Simulation summary

BST50 (P4/mmm), +1% uniaxial strain along [001] by rigid-ion Morse (force field) => volume 12.5 Å³ per atom
Ti2AlN4 (Fd-3m), at 9 GPa by PBEsol => volume 10.1 Å³ per atom
PbSi3C2Ge2 (P3m1) by PBEsol => volume 16.1 Å³ per atom
fluorite-type lutetium dihydride by r2SCAN => volume 10.4 Å³ per atom [observed: volume = 10.62 Å³/atom (diffraction)]
HgZnSTe (P3m1) by PBEsol => volume 26.4 Å³ per atom
ZnGaAlO4 (R3m) by LDA => volume 10.1 Å³ per atom
Mo10Ge3Si3 (Fmm2) by PET-OMat-S (machine-learned potential) => volume 14.9 Å³ per atom
Mn6AgZnN2 (P4/mmm), +1.6% uniaxial strain along [100] by PBEsol => volume 11.0 Å³ per atom
AlB4N5 (Cm), at 4 GPa by LDA => volume 8.2 Å³ per atom
GeSi2N4 (R3m) by CHGNet 0.3.0 (machine-learned potential) => volume 9.1 Å³ per atom
Cu2InAlO4 (C2/m) by PBE => volume 12.3 Å³ per atom
FeNi3GaAl3 (P4mm) by PET-OMat-S (machine-learned potential) => volume 12.0 Å³ per atom
Ga4NPAs2 (P-42m), at 2 GPa by GFN1-xTB (tight binding) => volume 20.0 Å³ per atom
LiCr2InF8 (I422), +1.2% biaxial strain in the (001) plane by CHGNet 0.3.0 (machine-learned potential) => volume 12.7 Å³ per atom
L10 NiCu (P4/mmm) by r2SCAN => volume 10.9 Å³ per atom
PbGeSiN4 (I212121) by PBEsol => volume 12.3 Å³ per atom
SnMoO4F2 (Pmmm), at 4 GPa by PET-MAD-S 1.6 (machine-learned potential) => volume 14.8 Å³ per atom
YInGa2O6 (R3) by PBE => volume 12.0 Å³ per atom
Y2ScInN4 (I-4m2) by PBE => volume 13.6 Å³ per atom
Hf2Ta3NbN6 (P-6m2) by PBEsol => volume 10.7 Å³ per atom
BaCaTi2O6 (Fm-3m), -0.75% biaxial strain in the (111) plane by r2SCAN => volume 12.0 Å³ per atom
rutile-type tellurium dioxide by PBEsol+D3(BJ) => volume 14.0 Å³ per atom [observed: volume = 14.50 Å³/atom (diffraction)]
Cd2BiAsSe6 (P31m) by PET-OMat-S (machine-learned potential) => volume 27.1 Å³ per atom
YPb3 (Pm-3m) by r2SCAN => volume 28.7 Å³ per atom [observed: volume = 28.05 Å³/atom (diffraction)]